First-principles data

Compound & Space group & Case & Method & Volume [Å³ per atom] & experiment \\
\hline
monoclinic In3Al3PAs5 & #8 & uniaxial strain ε = -3% along [001] & DFT-PBEsol & 24.6 & - \\
Li3V3S5Se & Cm & - & DFT-PBEsol & 14.8 & - \\
rhombohedral PtCu6 & #166 & ε_biax = -1% in the (0001) plane & EAM (force field) & 12.0 & - \\
orthorhombic SnSi3O8 & #65 & - & MACE-MPA-0 (machine-learned potential) & 9.1 & - \\
orthorhombic TiWN2 & #25 & - & DFT (LDA) & 9.5 & - \\
monoclinic ZnSnO2 & #6 & - & DFT-PBE & 15.7 & - \\
cubic palladium diselenide & - & ε_biax = +0.75% in the (110) plane & PET-OMAD-S (machine-learned potential) & 19.5 & unstrained PdSe2 (Pbca): volume 21.20 Å³/atom (diffraction) \\
β-quartz germanium(IV) oxide & #180 & - & PBE+D3 & 16.9 & GeO2 (P42/mnm): volume 9.20 Å³/atom (diffraction) \\
tetragonal Ba2NbTiO6 & #123 & ε_biax = +2% in the (110) plane & DFT (LDA) & 13.2 & - \\
LaTiSi2 & Pmn21 & +1% biaxial strain in the (001) plane & DFT-PBE & 20.1 & - \\
hexagonal LiVNCl & #187 & - & DFT-PBEsol & 11.7 & - \\
trigonal Ge4SnC3 & #156 & ε_biax = +1.5% in the (0001) plane & PET-OMat-S (machine-learned potential) & 16.5 & - \\
K2NiF4-type Ba2ZrO4 & - & - & DFT-PBE & 17.4 & volume 17.16 Å³/atom (diffraction) \\
HfZr3O8 & P-4m2 & - & PET-OMat-S (machine-learned potential) & 11.5 & - \\
trigonal InAl2Bi3 & #156 & - & revPBE & 36.2 & - \\
cubic LaPbAlZrO6 & #216 & - & DFT-PBE & 12.7 & - \\